Computed values

1. TiSi2 (Fddd), interstitial Cl, Cl takes a site of Si and pushes that atom out, under 1 bar each of HCl and H2, if no compound forms: r²SCAN+rVV10 on rescaled r²SCAN geometries (remark: not checked against measurements) log₁₀ solubility of Cl (Cl/host atomic ratio) at 100 °C -62.3, log₁₀ solubility of Cl (Cl/host atomic ratio) at 400 °C -36.8, log₁₀ solubility of Cl (Cl/host atomic ratio) at 800 °C -24.9
2. adsorbed Rh cluster of size n = 5 on W(110), lowest form found, unreacted with the surface: r²SCAN+rVV10 (remark: this method missed its lab check) cluster binding energy per atom vs. separated adatoms on the surface (positive = bound) 0.18 eV, E_(N−1) + E$_{1}$ − E$_{N}$ (adsorbed clusters and isolated adatom) 0.28 eV, energy per atom relative to the bulk metal -0.71 eV, per-atom atomisation energy of the adsorbed cluster into gas-phase atoms, leaving the clean slab 6.50 eV, energy required to break up into separate 3- and 2-atom clusters on the surface 0.54 eV
3. reaction Al(CH3CH(CH2)CH3)3* + ScCp2Cl* → Al(CH3CH(CH2)CH3)3Cl* + ScCp2* on Al/Sc-terminated Al3Sc(111): r²SCAN+rVV10//rev-vdW-DF2 (remark: this method puts whole depositions too far uphill) ΔE$_{r}$ (each adsorbed species calculated separately) 0.46 eV
4. gas-phase dissociative ionization e⁻ + SnF4(NMe3) → SnF4⁺ + NMe3 + 2 e⁻: B2GP-PLYP-D3(BJ)//ωB97X-D3(BJ) (remark: not checked against measurements) minimum energy thermochemically required for the reaction at 0 K 15.78 eV
5. CH$_{3}$N(C)CH$_{2}$CH$_{2}$N* → CH$_{3}$NCH$_{2}$CH$_{2}$N* + C* on Al/Ni-terminated NiAl(110): RPBE//rev-vdW-DF2 activation energy (E$_{a}$) relative to the adsorbed reactant state 1.30 eV
6. CoCl$_{2}$(10-14), reaction CoI2* → Co vacancy + CoI2(g) at a top Co atom (originally bonded to 5 Cl), 1.49 nm² cell: RPBE//r²SCAN+rVV10 (remark: not checked against measurements) ΔE$_{des}$ of the etch product 0.58 eV
7. tin-doped HfO$_{2}$ in the polar Pca2_1 phase, Sn on 6.25% of cation sites, stress-free, one quasi-random Hf30Sn2O64 cell, single domain, axis 1 the long one and 3 along the polarization as counted from fluorite: r²SCAN (remark: not checked against measurements) d33 -2.3 pm/V, d31 -6.3 pm/V, d32 -1.4 pm/V, d15 -4.9 pm/V, d24 5.4 pm/V, d33,f piezo coefficient of a clamped thin film (c-axis direction) -4.08 pm/V
8. bilayer of α-In2Se3-type Ga2S3 (fourfold side down) on α-In2Se3-type Ga2S3 (fourfold side up) sliding from AcBbA BcCaB to AcBbA CaAbC stacking, sites lettered from the bottom, anions in capitals: rev-vdW-DF2 (remark: the same calculation in r2SCAN+rVV10 missed its lab check; sensitive to the choice of valence shells) domain wall (DW) width (shear type, Frenkel-Kontorova estimate) 4.06 nm
9. InGaZnO$_{4}$ quenched into the amorphous state at 270 K ps⁻¹, Zn atom (bonded to 4 O; 3.18 Å from the defect) at interstitial H (charge -1; as a hydroxyl; nearest metals Ga at 2.3 Å, Ga at 2.3 Å, Zn at 2.4 Å, Zn at 2.5 Å and In at 3.2 Å): r²SCAN (remark: such values missed their lab check; a learned potential made the glass; metals trap two of the electrons, and in HSE06 such forms are almost never as stable as charge +1; includes a lasting rearrangement of the glass) C_Q(⁶⁷Zn) -20.9 MHz, electric field gradient asymmetry parameter 0.58
10. surface-fluorinated β-Ga$_{2}$O$_{3}$(010), 11.6 F nm⁻², ligand transfer F* + SnCl4 → Cl* + SnFCl3, which hands Cl to a top Ga atom (originally bonded to 3 F and 2 O), 1.37 nm² cell: transition-state theory on HSE06-D3(BJ)//r²SCAN+rVV10 (remark: r2SCAN+rVV10 missed its lab check on barriers; a higher saddle may lie on the way; a lower path may exist; the barrier may be largely the molecule's release from another site; the products lie above the transition state; the surface is metastable, as it has a lower form) log10 of the unimolecular rate constant in s⁻¹ at 150 °C, adsorbed state to transition state 5.7, log10 of the unimolecular rate constant in s⁻¹ at 250 °C, adsorbed state to transition state 7.1, log10 of the unimolecular rate constant in s⁻¹ at 350 °C, adsorbed state to transition state 8.0
11. 3R-MoS$_{2}$, Mo-site Ru: r²SCAN+rVV10 with HSE06 band edges (remark: a charge may not be stable) highest stable charge state 2 e
12. TiN(001)/a-HfO$_{2}$/TiN(001) MIM stack with an additional O areal density of 5.2 nm⁻², interface 1: HSE06 (remark: one small model of the interface; this method failed its lab check on electron barriers) p-type Schottky barrier height (Fermi level to oxide VBM) 2.78 eV
13. TiSnSb (Fddd, orthorhombic), r2SCAN structure, axes a < b < c: r²SCAN with spin–orbit coupling + Boltzmann transport with a constant relaxation time (remark: the same calculation in r2SCAN missed its lab check on Hall coefficients for a constant mean free path; the mean Hall coefficient's sign depends on the scattering that is assumed) initial slope dρ_H/dB of the ordinary Hall resistivity for B ∥ a at 295 K (negative if electron-like) -1.44 ×10⁻¹⁰ m³/C, ordinary Hall coefficient R$_{0}$ at 295 K in a weak field parallel to b (negative for electron-like carriers) -9.19 ×10⁻¹⁰ m³/C, low-field ordinary Hall coefficient R$_{H}$ at 295 K for B ∥ c -3.54 ×10⁻¹⁰ m³/C, ordinary Hall effect (OHE) coefficient averaged over orientations at 295 K (weak field, negative for electrons) -4.72 ×10⁻¹⁰ m³/C
14. hydroxylated m-ZrO$_{2}$(-111) slab carrying 4.5 bridging OH per nm², reaction O-[C3H9Si]* + HfCl4 → O-HfCl3* + [C3H9Si]Cl at a full inhibitor layer of (dimethylamino)trimethylsilane (bound by SiMe3(NMe2) + H* → SiC3H9* + C2H7N; 3.0 per nm²), 1.33 nm² cell, gas at 10 Pa: transition-state theory on HSE06-D3(BJ)//r²SCAN+rVV10 (remark: not checked against measurements; from a constrained structure, not a true saddle; the top may be a constrained point on the way into the layer; with estimated vibrations) log10 of net reaction events per site per second at 150 °C, disregarding competing reactions -5.3, log10 of net reaction events per site per second at 250 °C, disregarding competing reactions -4.3, log10 of net reaction events per site per second at 350 °C, disregarding competing reactions -3.6
15. isolated Mo atom on free-standing monolayer 1H-MoS$_{2}$ stretched biaxially by 4%, with two closest-spaced S vacancies on opposite faces: HSE06+rVV10 on r²SCAN+rVV10 geometries (remark: the same calculation in r2SCAN+rVV10 missed its lab check) binding energy at the most stable site, relative to the free atom (positive = bound) 4.92 eV, saddle-point energy for passing through, measured from the free-atom limit -3.69 eV, relative energy of the deepest site (zero: adatom on pristine sheet) -3.02 eV, energy relative to an adatom on the pristine sheet at the transition state for passing through -1.79 eV
16. amorphous In-Ga-Zn oxide (In:Ga:Zn = 1:2:1), O atom (bonded to 1 Ga and 2 Zn; 3.37 Å from the defect) at an O vacancy (charge 0; the missing O was bonded to 1 In and 2 Ga; nearest metals Ga at 1.4 Å, In at 1.7 Å, Ga at 2.9 Å, Zn at 3.3 Å and Ga at 3.4 Å): r²SCAN (remark: not checked against measurements; a learned potential made the glass; with the core hole its sign may differ) initial-state O 1s core-level shift (CLS) from the mean O binding energy in the defect-free film -0.07 eV, O 1s binding energy shift without final-state effects, relative to the same atom in the absence of the defect 0.22 eV
17. c-Si, C at a substitutional site next to interstitial Cr, in its lowest form at each charge: DD-r²SCAN (remark: the pair may not be bound) charge-state transition level (0/+) referenced to the VBM 0.52 eV, pressure coefficient of the (+1/0) transition level relative to the valence band maximum 42 meV/GPa, pressure coefficient of E$_{C}$ − ε(+1/0) -59 meV/GPa
18. gas-phase reaction Nb(NMe2)5 + NH3 → Nb(NH2)(NMe2)4 + HNMe2: CCSD(T)//PBE0-D3(BJ) (remark: not checked against measurements) reaction enthalpy at 298 K 2.7 kJ/mol
19. Ta5B6 (Cmmm): rev-vdW-DF2 atomic volume 10.7 Å³ per atom; vs observed: volume = 10.61 Å³/atom (diffraction)
20. polar orthorhombic (Pca21) Hf0.5Zr0.5O2 with Ca on 6.25% of the cation sites and compensating vacancies on 3.12% of the O sites, stress-free, one quasi-random Hf15Zr15Ca2O62 cell: r²SCAN+rVV10 volume per cation 33.84 Å³, mean polar displacement of the anions from their fluorite sites 0.264 angstrom
21. Y-substituted wurtzite AlN (4.17% cation-site substitution), stress-free, one quasi-random Al46Y2N48 cell: r²SCAN+rVV10 piezoelectrically stiffened longitudinal sound velocity along the c axis 10.64 km/s
22. AlH2(iPr-amd) adsorbed on Al-terminated θ-CuAl2(001), iPr-amd: N,N'-diisopropylacetamidinate: rev-vdW-DF2 (remark: this method missed its lab check) adsorption energy E$_{ads}$ (negative = bound) -1.86 eV, formation energy referenced to solid Al and gas-phase CH$_{4}$, NH$_{3}$ and H$_{2}$ 4.36 eV
23. gaseous Ge(SiMe3)Cl3: PBE0-D3(BJ) electric dipole moment 4.96 D, orbital energy of the HOMO -8.04 eV, calculated energy difference between the LUMO and the HOMO 6.88 eV, ZPE 304.3 kJ/mol, S°_298 490 J/(mol K), harmonic frequency of the mode with the highest IR intensity 864 cm^-1
24. SrTiO$_{3}$ (perovskite, 4 f.u. cell, 1 Zr in place of Ti), (001) film at 0% biaxial strain, space group P1, pseudocubic axes a ≤ b, single domain at 0 K and fixed strain: LDA (remark: the same calculation in r2SCAN+rVV10 missed its lab check; for one orientation of the dopants; the cell is polar, so this may be a frozen ferroelectric's response; its symmetry isn't settled; omits the quantum motion that keeps real SrTiO3 non-polar) large-signal ε$_{r}$ (E ⊥ film plane, ±1 MV/cm) 69.9, out-of-plane induced polarization at 1 MV/cm (stiffer sense) 4.61 μC cm⁻², energy-storage density W at 1 MV/cm normal to the film in the stiffer sense 2.22 J/cm³